{"compound": "GeTiO3", "space_group": "Pm-3m", "method": "GW (G0W0@PBE)", "calculated band gap [eV]": 3.23}
{"compound": "tetragonal tin difluoride", "method": "DFT (PBEsol)", "calculated band gap [eV]": 3.10}
{"compound": "tetrataenite (NiFe)", "system": "at 15 GPa", "method": "r2SCAN meta-GGA", "calculated band gap [eV]": 0.00}
{"compound": "Mo2SeTe3", "space_group": "P3m1, #156", "system": "+1.5% biaxial strain in the (0001) plane", "method": "DFT (PBEsol)", "calculated band gap [eV]": 0.36}
{"compound": "Cu2ScGaO4", "space_group": "P312, #149", "method": "DFT (PBE)", "calculated band gap [eV]": 1.47}
{"compound": "Sn2HfGeN4", "space_group": "Cm, #8", "system": "+1.5% uniaxial strain along [100]", "method": "DFT (PBE)", "calculated band gap [eV]": 1.33}
{"compound": "SnPtSe4", "system": "sheet", "method": "DFT (PBEsol)", "calculated band gap [eV]": 1.39}
{"compound": "SnZrO3", "space_group": "Pm-3m", "system": "started as Pmmm", "method": "DFT (PBEsol)", "calculated band gap [eV]": 1.70}
{"compound": "hafnium(IV) oxide (HfO2)", "space_group": "P4_2/mnm, #136", "system": "on the lattice of TiO2", "method": "DFT-LDA", "calculated band gap [eV]": 4.13, "measured": "unstrained HfO2 (monoclinic, P21/c): band gap 6.0 eV (approximate)"}
{"compound": "orthorhombic BaCl2", "space_group": "Pnma", "method": "HSE06@PBE", "calculated band gap [eV]": 6.36}
{"compound": "titanium orthosilicate (TiSiO4)", "space_group": "Cmmm, #65", "system": "on the lattice of SnSiO4", "method": "WC", "calculated band gap [eV]": 0.99}
{"compound": "TaNbN2", "space_group": "Pmmn, #59", "method": "r2SCAN meta-GGA", "calculated band gap [eV]": 0.00}
{"compound": "rock-salt silver monobromide", "space_group": "Fm-3m, #225", "method": "DFT-LDA", "calculated band gap [eV]": 0.37, "measured": "band gap 2.69 eV (4.2 K, optical absorption)"}
{"compound": "SnMoS4", "space_group": "P2/m, #10", "system": "on the lattice of SnMoSe4", "method": "r²SCAN+rVV10", "calculated band gap [eV]": 0.00}
{"compound": "HfSSe", "system": "two-dimensional (2D) nanosheet, +1.6% uniaxial strain along a shortest lattice vector", "method": "HSE06 hybrid DFT", "calculated band gap [eV]": 1.54}
{"compound": "germanium-II", "method": "revPBE+D3(BJ)", "calculated band gap [eV]": 0.00}